1. monoclinic ordered ZnS0.25Se0.25Te0.5 (Cm, #8): Stillinger-Weber (force field) (remark: without LO-TO splitting) top zone-centre optical mode 417 cm-1
2. orthorhombic RhWO2S2 (Cmmm, #65), (010) surface, 12.0 Å slab: GGA-PBE (remark: doubtful: it includes the strain energy of another functional's geometry) surface energy 0.52 J/m²
3. monoclinic Si5C3 (Pm, #6), neutral silicon vacancy defect (site 2 of 5), Si-rich environment, 32 atoms per supercell: PET-OMAD-S (machine-learned potential) formation energy E_f 3.78 eV
4. anti-CdCl2-type Cs2O, (11-20) surface, 10.3 Å slab: GGA-PBEsol IP 2.27 eV
5. cubic Pd (Fm-3m, #225): GGA-PBE Hill-averaged shear modulus G_H 41.51 GPa, modulus of elasticity (Hill average) 115.1 GPa, elastic tensor component C11 198.5 GPa, elastic tensor component C12 153.8 GPa, elastic tensor component C44 62.80 GPa, Voigt-Reuss-Hill Poisson ratio ν_VRH 0.386; vs experimental value: shear modulus = 48 GPa (fcc, 293 K), Young's modulus = 121 GPa (fcc, 293 K, dynamic), C11 = 227.1 GPa (single crystal, 300 K), C12 = 176 GPa (single crystal, 300 K), C44 = 71.73 GPa (cubic, single crystal, 300 K), Poisson's ratio = 0.39 (polycrystal, 295 K)
6. MnP-type NiGe, (100) surface, 10.8 Å slab: LDA density of states N(E) averaged over approximately E_F ± 0.2 eV 0.410 states/eV per atom
7. tetragonal ordered Cs1.5Rb0.5PtCl6 (P-4m2, #115): r²SCAN (remark: doubtful) electron band mass 0.88 m_0
8. SnGeO4 (Cmmm), (010) surface, 13.1 Å film: PW91 conduction band minimum below the vacuum level 6.50 eV
9. TlBiSeTe (R3m), (11-20) surface, 6.5 Å film: LDA mean nearest-neighbour distance 2.809 Å, distance between the top and bottom atomic planes of the slab 4.391 Å, closest atom–atom distance 2.759 Å
10. trigonal AlB2P2As (P3m1, #156), (11-20) surface, 3.5 Å slab: GGA-PBE conduction band minimum below the vacuum level 4.11 eV
11. hexagonal Li3Sb (P63/mmc), (0001) surface, 16.7 Å film: RPBE+D3 surface energy 0.56 J/m²
12. orthorhombic ordered W0.6Mo0.4 (Fmmm, #69), (010) surface, 6.8 Å slab: r²SCAN E_vac − E_F 4.87 eV